[PET-OMat-S+D3(BJ) (machine-learned potential)] ZnCdO₂ [P3m1], under 10 GPa pressure: volume per atom = 13.2 Å3/atom
[r²SCAN] TiNbSi₄ [F222]: electronic density of states near the Fermi level (within about 0.2 eV) = 0.241 states/eV per atom
[HSE06@PBE] 1T-HfS₂, shear strain of +0.75% between the [11̄00] and [0001] directions: calculated Eg^dir = 2.795 eV
[GGA-PBE] RbYTe2 [P63/mmc] (remark: without LO-TO splitting): highest phonon wavenumber at q = 0 (without LO–TO splitting) = 185 cm-1
[GGA-PBE] PbSnSi [P3m1]: E_f = 0.35 eV atom⁻¹
[SevenNet-0 (machine-learned potential)] AuInZr2O6 [Pmm2] (remark: without LO-TO splitting): highest phonon wavenumber at q = 0 (without LO–TO splitting) = 541 cm-1
[DFT-LDA] ZrSiO4 [F-43m]: calculated Eg^dir = 4.812 eV
[rSCAN] VSiCSn [P3m1]: net magnetization = 0.85 μB per atom
[DFT-LDA] HfO2 [P42/mnm], on the lattice of TiO2 (remark: without LO-TO splitting): highest phonon wavenumber at q = 0 (without LO–TO splitting) = 1053 cm-1 [expt.: unstrained HfO2 (P21/c): highest zone-centre phonon 773 cm⁻¹ (Raman scattering)]
[PET-MAD-S 1.6 (machine-learned potential)] ZrHfSiGe [Pm], ε_biax = +1% in the (001) plane: volume per atom = 18.1 Å3/atom
[GGA-PBEsol] GaSbSeTe₂, 2D slab: avg. NN distance rNN = 2.793 angstrom, z_max − z_min of the atomic positions = 6.766 angstrom, lattice constant a = 4.049 angstrom, average distance from the Ga site to its 6 nearest neighbors = 2.844 angstrom
[SevenNet-0 (machine-learned potential)] PbGe₄Se₃Te₂ [R3m], ε_biax = -1.2% in the (0001) plane: strain-induced change in total energy = 1.069 meV atom⁻¹, direction-averaged in-plane stress σip (positive for tension) = -0.689 GPa
[rigid-ion Morse (force field)] CoMg5O6 [P3m1]: volume per atom = 12.0 Å3/atom
[revPBE] Li₃AgH₈N₄ [I4̄], ε_biax = +1.5% in the (001) plane (remark: doubtful): directional harmonic mean hole mass ⟨1/mh*⟩⁻¹ = 2.620 mₑ
[r²SCAN] CuIr [P6̄m2]: volume per atom = 13.2 Å3/atom
[PBE0@PBE] ZrTeO₄ [Cmmm]: calculated Eg^dir = 3.356 eV